Computed values

corundum-type gallium oxide by GFN1-xTB (tight binding) → volume 10.4 A^3/atom; vs measured: Ga2O3 (C2/m): volume = 10.44 Å³/atom (273 K, diffraction)
cubic lead zirconate (Pm-3m, cubic) by LDA → volume 13.9 A^3/atom; vs measured: PbZrO3 (Pbam): volume = 14.25 Å³/atom (300 K, diffraction)
cobalt (Co) (Fd-3m, cubic) by CHGNet 0.3.0 (machine-learned potential) → volume 11.4 A^3/atom; vs measured: Co (Fm-3m): volume = 11.17 Å³/atom (diffraction)
CuAsCl4 (C2/m, monoclinic) by PBE → calculated band gap 0.33 eV
AuGe2 (Fm-3m, cubic) by PBEsol → mean density of states in a window of roughly ±0.2 eV centred on EF 0.520 states/eV per atom, mean Fermi velocity ⟨vF⟩ 8.587 10⁵ m/s
cubic tantalum carbide by r2SCAN → volume 11.1 A^3/atom; vs measured: volume = 11.04 Å³/atom (diffraction)
Co3PdMn2 (P3m1, trigonal), sheared by +4.5% between the [0001] and [11-20] axes by r2SCAN → mean density of states in a window of roughly ±0.2 eV centred on EF 0.885 states/eV per atom, DOS spin polarization near EF -24.21 %, max. atomic spin moment ms 2.294 Bohr magnetons
Pt2SSe2Te (P3m1, trigonal) by LDA → mean density of states in a window of roughly ±0.2 eV centred on EF 0.535 states/eV per atom
NbW2MoS8 (P3m1), -0.5% biaxial strain in the (0001) plane by rev-vdW-DF2 → mean density of states in a window of roughly ±0.4 eV centred on EF 0.206 states/eV per atom, energy relative to the unstrained structure 0.885 meV per atom, average in-plane stress (tensile positive) -1.371 GPa
RuNi6Al (P4/mmm, tetragonal) by PBE → mean density of states in a window of roughly ±0.2 eV centred on EF 1.081 states/eV per atom, DOS spin polarization near EF -19.63 %, max. atomic spin moment ms 1.300 Bohr magnetons
Nb3W2Si3 (P6_3/mcm, hexagonal) by optB88-vdW (remark: doubtful: it includes the strain energy of another functional's geometry) → ΔHf -0.33 eV/atom
Mo2RhNiAl4 (R-3m, rhombohedral), under 4 GPa pressure by LDA → volume 13.1 A^3/atom
Sr2GaTaO6 (I4/m), +0.5% biaxial strain in the (001) plane by mBJ → electron effective mass 1.68 m0
Rb2Pt3S4 (Fmmm, orthorhombic) by PBEsol → ΔHf -0.74 eV/atom
thallium bismuth sulfide (TlBiS2) (P6_3/mmc, hexagonal) by SevenNet-0 (machine-learned potential) → ΔHf -0.43 eV/atom
VReS2Se2, sheet, on the lattice of MoReS2Se2 by PBEsol+SOC → calculated direct band gap 1.040 eV
WNbCSi (R3m), +2.4% biaxial strain in the (0001) plane by r2SCAN → volume 13.9 A^3/atom
NaFeNb2O6 (P4/mmm), at 10 GPa by PBEsol → mean density of states in a window of roughly ±0.2 eV centred on EF 0.647 states/eV per atom, DOS spin polarization near EF -76.86 %, max. atomic spin moment ms 3.405 Bohr magnetons
hexagonal gadolinium oxide (P-3m1, trigonal), [1-100] axis strained uniaxially by -1.5% by PBEsol → max. atomic spin moment ms 6.757 Bohr magnetons, energy relative to the unstrained structure 1.026 meV per atom, uniaxial stress (+ tensile, − compressive) -1.539 GPa
Ga2NCl, free-standing 2D crystal by PW91 → calculated band gap 2.12 eV
Ga3NAs2 (P3m1) by PET-OMat-S (machine-learned potential) → volume 19.6 A^3/atom
SnGeSi2O8 (C2) by SevenNet-0 (machine-learned potential) → ΔHf -2.16 eV/atom
SbSBr (Pnma), +1.5% biaxial strain in the (001) plane by LDA (VWN) → calculated direct band gap 1.667 eV; vs measured: unstrained SbSBr (Pnma): optical gap = 2.2 eV (approximate, light absorption)
21R-silicon carbide, [1-100] axis strained uniaxially by +0.75% by GFN1-xTB (tight binding) (remark: doubtful) → electron effective mass 0.57 m0; vs measured: unstrained SiC (6H, P63mc): electron mass = 0.61 m_e